Computed values

Ga8Si48Te7 (R3m) was studied in HSE06, where its theoretical energy gap equals 0.43 eV.
FeW4N70Br (P1) was studied in r²SCAN+rVV10, where its theoretical energy gap equals 0.11 eV.
Within HSEsol, PbLa7GaAl7O24 (P1) is found to have a theoretical energy gap of 2.12 eV.
Within HSE06, GdCu8Cd3Ge4AsTe4Se11 (Pm) is found to have a theoretical energy gap of 0.80 eV.
2H-VSe2 was studied in HSE06, where its theoretical energy gap equals 0.72 eV.
Within HSE06, the indium aluminum arsenide In8AlAs9 (I-4m2) is found to have a theoretical energy gap of 0.68 eV.
Within HSE06, rock-salt SrTe (Fm-3m) is found to have a theoretical energy gap of 2.49 eV. In the lab, it shows a smallest direct gap of 3.6 eV (optical spectroscopy).
CsRa3TaO6 (R-3c) was studied in HSE06, where its theoretical energy gap equals 4.25 eV.
Y4O5Se (P-3m1) (start: r²SCAN) was studied in GW (G0W0@r²SCAN), where its theoretical energy gap equals 4.06 eV.
γ-Mg2SiO4 was studied in HSE06, where its theoretical energy gap equals 6.99 eV. Experimentally, Mg2SiO4 (forsterite, Pnma) has a band gap of 7.8 eV.
the magnesium indium gallium selenide Mg5In4Ga4Se17 (I-4) was studied in r²SCAN+rVV10, where its theoretical energy gap equals 1.96 eV.
Within r2SCAN, Be2Si2C3 (P-4m2) is found to have a theoretical energy gap of 0.65 eV.